Calculated properties

ZnAlGaSe4 (space group I-4, #82)
functional: DFT-PBEsol
direction-averaged hole mass mh (harmonic mean): 0.334 m_e
G_VRH: 25.80 GPa
VRH Young's modulus: 64.34 GPa
C11: 61.68 GPa
C12: 29.33 GPa
C13: 33.21 GPa

LiF (space group Fm-3m, #225)
functional: DFT (LDA)
mean atomic volume: 7.6 Å³ per atom
experimental value: volume = 8.17 Å³/atom (diffraction)

HfGa2-type TiAl2(001) surface, 18.1 Å film
functional: DFT-PBEsol
work function: 4.32 eV

Ga2Al2N3P (space group P3m1, #156), Si atom occupying a P lattice site (SiP), 1 in 4
functional: DFT (LDA)
density of electronic states g(E) within roughly 0.4 eV on either side of the Fermi level: 0.094 states/eV per atom

face-centered cubic Pd
functional: SCAN
remark: doubtful
density of electronic states g(E) within roughly 0.4 eV on either side of the Fermi level: 1.568 states/eV per atom

CdSnP2 (space group R3m, #160), Sb atom occupying a Cd lattice site (SbCd), 1 in 7
functional: DFT-r2SCAN
density of electronic states g(E) within roughly 0.4 eV on either side of the Fermi level: 0.154 states/eV per atom

VTaSe4 (space group P-6m2, #187), neutral Se-site vacancy (v(Se)) (next to 3 V), under -0.8% of biaxial strain in the (0001) plane, 24-atom cell, from the pure elements
functional: DFT-PBE
remark: doubtful: it includes the strain energy of another functional's geometry
E_f: 1.54 eV

HfSnO4 (space group P21212, #18)
functional: DFT-PBE
heat of formation: -2.50 eV per atom

Co4Al3Fe (space group Im-3m, #229)
functional: PW91
remark: doubtful: it includes the strain energy of another functional's geometry
ΔH_mix relative to CoFe (Pm-3m) and CoAl (Pm-3m): 5.063 meV atom⁻¹

L10 NiPt, Au atom occupying a Pt lattice site (AuPt), 1 in 16
functional: DFT-PBEsol
cell parameter a: 2.687 Å
length of lattice vector c: 3.568 Å
average distance from the dopant site to its 12 nearest neighbors: 2.657 Å
change in average atomic volume: 0.402 %

L10 FePd (space group P4/mmm, #123)
functional: DFT-PBEsol
density of electronic states g(E) within roughly 0.2 eV on either side of the Fermi level: 0.632 states/eV per atom
Fermi velocity averaged over the Fermi surface: 4.689 10⁵ m/s
near-EF spin polarization: -57.60 %
largest local spin magnetic moment μ_spin: 2.869 μB
experimental value: ordered moment = 3.01 μB (for Fe, extrapolated from room temperature to 0 K, by neutron diffraction)

HfVTe4 (space group P2/m), Bi substituting for V, 1 in 4
functional: rev-vdW-DF2
cell parameter a: 6.545 Å
b: 3.919 Å
length of lattice vector c: 6.751 Å
average distance from the dopant site to its 6 nearest neighbors: 3.070 Å
change in average atomic volume: 5.407 %

TiNb2Mo2N5 (space group P3m1, #156), neutral Ti-on-Mo antisite defect (TiMo) (site 1 of 2), 40-atom cell, from the pure elements
functional: PET-MAD-S 1.6 (machine-learned potential)
E_f: -3.67 eV

AlGaB2P4 (space group P3m1), neutral Ga-on-B antisite (site 2 of 2), 32-atom cell
functional: HSE06@PBE
remark: doubtful
calculated widest DOS gap near the Fermi level EF: 1.101 eV
calculated E_LUMO − E_HOMO: 1.101 eV

C49-TiSi2, neutral Si-site vacancy (VSi) (8-fold site), 30-atom cell
functional: DFT-PBEsol
density of electronic states g(E) within roughly 0.4 eV on either side of the Fermi level: 0.329 states/eV per atom

HfPdNi2Ge2 (space group P4mm, #99)
functional: DFT-PBEsol
cell parameter a: 3.730 Å
length of lattice vector c: 6.225 Å

R8 Si (space group R-3, #148), Ge at a substitutional site (GeSi) (site 2 of 2), 1 in 32
functional: DFT (LDA)
remark: doubtful: it includes the strain energy of another functional's geometry
substitutional energy: 0.20 eV

Mg6CrZnO8 (space group P4/mmm, #123), N atom occupying an O lattice site (NO) (next to 4 Mg and 2 Zn), 1 in 16
functional: DFT-PBEsol
substitutional energy: 2.45 eV

W7Mo (space group Pm-3)
functional: DFT-PBEsol
cell parameter a: 5.032 Å

GeBi2Te4 (space group R-3m, #166)
functional: DFT (LDA)
heat of formation: -0.16 eV per atom
experimental value: formation enthalpy = -149.8 kJ/mol (powder, 298 K, EMF of concentration cells)

ordered Ge0.5Si0.5O2 (space group P21/c, #14)
functional: DFT-PBE
cell parameter a: 5.180 Å
b: 4.377 Å
length of lattice vector c: 5.182 Å
ρ_calc: 5.107 g/cm³
nearest-neighbor distance averaged over all atoms: 1.803 Å
angle β between the conventional lattice vectors a and c: 114.3 deg

Ga6Te5Se, freestanding sheet
functional: DFT (LDA)
remark: doubtful
ionization potential (IP): 5.51 eV

SnS (space group Pnma)
functional: DFT-PBEsol
mean atomic volume: 23.5 Å³ per atom
experimental value: volume = 24.31 Å³/atom (diffraction)

Ag6AsPO8 (space group P23, #195)
functional: TPSS
remark: doubtful: it includes the strain energy of another functional's geometry
ΔH_mix relative to Ag3PO4 (P-43n) and Ag3AsO4 (P-43n): 3.057 meV atom⁻¹